Simulation summary

r2SCAN+rVV10 predicts that lithiophilite (LiMnPO4) has a V/N of 11 A^3/atom. Experimentally, it has a volume of 10.81 Å³/atom (diffraction).
PBE gives triclinic La4Cu6MnS10 (space group P-1) a formation energy from the elements of -1.2 eV per atom.
r2SCAN gives monoclinic RhSi (space group P2_1/c) a formation energy from the elements of -0.8 eV per atom. As measured, RhSi (P213) has a formation enthalpy of -122.17 kJ/mol.
r2SCAN+D3 predicts that cubic NiO (space group Fm-3m) (remark: D3 may have made this false) has a lattice parameter a of 4.154 Å. Experimentally, NiO (Fm-3m) has a = 4.177 Å (fcc).
LAK predicts that orthorhombic BiSeI (space group Pnma) has a lattice parameter a of 9.202 Å, a lattice parameter b of 4.362 Å and a c of 11.132 Å. In the lab, BiSeI (Pnma) shows a = 8.707, b = 4.22, c = 10.584 Å (on the paper's own axes).
r2SCAN+D3 predicts that chalcopyrite AgGaS2 (space group I-42d) has a second-order elastic constant C33 of 80.8 GPa, a second-order elastic constant C44 of 21.0 GPa and a second-order elastic constant C66 of 33.0 GPa. Experimentally, it has a C33 of 75.8 GPa (tetragonal, single crystal, 298 K), a C44 of 24.1 GPa (chalcopyrite, Brillouin scattering) and a C66 of 30.8 GPa (chalcopyrite, Brillouin scattering).
HSE06 gives fergusonite LaNbO4 a formation energy from the elements of -3.3 eV per atom.
r2SCAN predicts that alpha-Mg3Sb2 has a V/N of 26 A^3/atom. Measurements on it find a volume of 26.18 Å³/atom (diffraction).
r2SCAN gives A15 Cr3Ga (space group Pm-3n) a V/N of 14 A^3/atom. Experiment gives it a volume of 12.58 Å³/atom (diffraction).
r2SCAN gives vacancy-ordered double perovskite Cs2TeBr6 (space group Fm-3m) a V/N of 38 A^3/atom. Measurements on it find a volume of 35.85 Å³/atom (diffraction).
PBEsol gives elpasolite Cs2AgBiBr6 a second-order elastic constant C33 of 45.6 GPa, a second-order elastic constant C44 of 7.2 GPa and a second-order elastic constant C66 of 7.2 GPa. Experimentally, it has a C44 of 10.1 GPa (single crystal, 293 K, Brillouin light scattering).
LAK gives α-AgGaO2 (space group R-3m) a second-order elastic constant C33 of 403 GPa, a second-order elastic constant C44 of 9.1 GPa and a second-order elastic constant C66 of 82.4 GPa.
vdW-DF-cx gives rock-salt LaN (space group Fm-3m) a lattice parameter a of 5.260 Å. Experiment gives it a = 5.286 Å (rock salt).
BEEF-vdW, with its ensemble's spread gives trigonal Cr2N (space group P-31m) a formation energy from the elements of -0.3 eV per atom. In experiments on it, the formation enthalpy is -114.7 kJ/mol (298 K).
G0W0 from r2SCAN, plus r2SCAN's shift by spin-orbit coupling predicts that TlPbI3 (space group Cmcm) (on the r2SCAN+rVV10 structure) has a theoretical band gap of 2.6 eV. In the lab, it shows a band gap of 2.25 eV (single crystal).
PBE gives rock-salt NaCl (space group Fm-3m) a longitudinal acoustic velocity (vL) of 4.51 km s⁻¹, a speed of sound (shear) of 2.61 km s⁻¹ and a Debye temp. of 302 K. In experiments on NaCl (Fm-3m), the longitudinal speed of sound is 4.6 km/s (halite), the transverse speed of sound is 2.58 km/s (298 K, isotropic medium value) and the Debye temperature is 281 K (rock salt).